DFT results

- NbTaLu₂O₈ [I4̄]: BLYP mean atomic volume 12.7 Å³ per atom
- LiZrMg₂ [P4/mmm]: DFT (PBEsol) lowest optical phonon frequency at Γ (imaginary shown as negative) 156.3 1/cm
- Cd₂PbRb₂Se₄ [C2/m]: DFT (PBEsol) Voigt–Reuss–Hill shear modulus 13.53 GPa, VRH Young's modulus 34.40 GPa, polycrystalline Poisson's ratio ν (Hill average) 0.272, polycrystalline longitudinal elastic wave velocity vl 2.780 km/s, vt (polycrystal) 1.557 km/s
- W2MoGeC4 [P3m1], -1% biaxial strain in the (11-20) plane: DFT-LDA D(E) averaged from about 0.2 eV below to about 0.2 eV above EF 0.536 states/eV per atom
- La₅SbP₄ [Immm]: r2SCAN meta-GGA (remark: without LO-TO splitting) highest Γ-point phonon frequency 268 1/cm
- W₅AlTa₄ [P4/mmm], +1% biaxial (001) strain at constant perpendicular cell length: r2SCAN meta-GGA D(E) averaged from about 0.2 eV below to about 0.2 eV above EF 0.680 states/eV per atom, E_strained − E_unstrained 5.554 meV atom⁻¹, average in-plane stress (tensile positive) 5.381 GPa
- ScTaO4 [C2/c]: DFT (PBEsol) formation energy from the elements -3.22 eV atom⁻¹
- Sb₂Se₂Te [R3̄m], uniaxial strain ∥ [0001]: -1%: r2SCAN+D3(BJ) mean atomic volume 28.6 Å³ per atom; vs measured: unstrained Sb2Se2Te (R3m): volume 28.79 Å³/atom (diffraction)
- BaGeF₆ [R3̄]: HSE06 hybrid DFT mean atomic volume 18.5 Å³ per atom; vs measured: BaGeF6 (R-3m): volume 13.63 Å³/atom (diffraction)
- PtSnHfSe₆ [P312]: HSE06 hybrid DFT calculated bandgap energy 1.33 eV
- AlCu₃S₄ [I4̄2m]: MACE-MPA-0 (machine-learned potential) lowest optical phonon frequency at Γ (imaginary shown as negative) 88.37 1/cm
- Na2NiO2 [P-3m1]: r2SCAN meta-GGA calculated bandgap energy 0.00 eV
- Cd₂B [P3̄m1]: PBEsol+D3 (remark: doubtful: it includes the strain energy of another functional's geometry) formation energy from the elements 0.26 eV atom⁻¹
- InAlMg₆ [P4/mmm]: PET-OMat-S (machine-learned potential) formation energy from the elements -0.03 eV atom⁻¹
- RuTa₃ [Cmcm]: r2SCAN meta-GGA D(E) averaged from about 0.2 eV below to about 0.2 eV above EF 0.459 states/eV per atom
- Zn₂AuSrSi [Fmm2]: HSE12+SOC mean atomic volume 20.2 Å³ per atom
- Li₄Na₂PSb [Pmm2]: PBEsol+D4 (remark: doubtful: it relaxed to a cell whose proportions differ from the given one's by over 8%) lowest optical phonon frequency at Γ (imaginary shown as negative) 78.76 1/cm, mean high-frequency relative permittivity 7.994, polarization-averaged long-wavelength refractive index 2.827
- CdS [P3₁21]: B1WC mean atomic volume 21.8 Å³ per atom; vs measured: CdS (F-43m): volume 24.81 Å³/atom (diffraction)
- CuZnTeF [P4/nmm]: HISS+SOC calculated bandgap energy 0.00 eV
- InNaCs₂H₆ [Fm3̄m], 3 GPa: DFT (PBEsol) lowest optical phonon frequency at Γ (imaginary shown as negative) 87.18 1/cm, mean high-frequency relative permittivity 4.354, polarization-averaged long-wavelength refractive index 2.087, Δn (ne − no) 0.000
- MoGaO₄F [P4/nmm], 12 GPa: r2SCAN meta-GGA lowest optical phonon frequency at Γ (imaginary shown as negative) -158.8 1/cm
- ScNb2Zn [P4/mmm]: optB88-vdW D(E) averaged from about 0.2 eV below to about 0.2 eV above EF 1.109 states/eV per atom
- SnHf₂S₄TeSe [Cm]: DFT-LDA D(E) averaged from about 0.2 eV below to about 0.2 eV above EF 0.229 states/eV per atom
- AgSr₂P [R3̄m]: DFT (PBEsol) calculated minimum vertical band gap 0.546 eV
- Mg2NiIr [Fm-3m]: vdW-DF2 D(E) averaged from about 0.2 eV below to about 0.2 eV above EF 0.447 states/eV per atom, avg. Fermi velocity vF 5.955 10⁵ m/s
- GaP [P4₂/mnm]: r2SCAN+D3(BJ)-ATM static dielectric constant κ 10.7; vs measured: GaP (zincblende, F-43m): static permittivity 11.1 (298 K)
- CdZn₃Be₂Se₂Te₄ [C2], uniaxial strain ∥ [100]: -2%: TASK calculated bandgap energy 2.51 eV
- Cu₃W [Pm3̄m]: CHGNet 0.3.0 (machine-learned potential) lowest optical phonon frequency at Γ (imaginary shown as negative) 109.6 1/cm
- rock-salt ZrN [Fm3̄m], uniaxial strain ∥ [001]: -2.4%: r2SCAN meta-GGA D(E) averaged from about 0.2 eV below to about 0.2 eV above EF 0.317 states/eV per atom, avg. Fermi velocity vF 10.46 10⁵ m/s, direction-averaged Drude plasma frequency 8.994 eV, ab-plane unscreened plasma frequency 8.890 eV, bare c-axis plasma frequency ωp,c 9.198 eV, orientation-averaged ρλ product 6.648 10⁻¹⁶ Ω m²; vs measured: ZrN (Fm-3m): plasma energy 7.35 eV (film, 295 K, Drude-Lorentz fit to published optical spectra)
- ZnVSrF₆ [P312]: r2SCAN+D3(BJ) mean atomic volume 14.3 Å³ per atom
- MoAgLiO₄ [I4̄]: DFT-LDA (remark: without LO-TO splitting) highest Γ-point phonon frequency 880 1/cm
- Ag2CuAl [Imm2]: PET-OMat-S (machine-learned potential) (remark: without LO-TO splitting) highest Γ-point phonon frequency 251 1/cm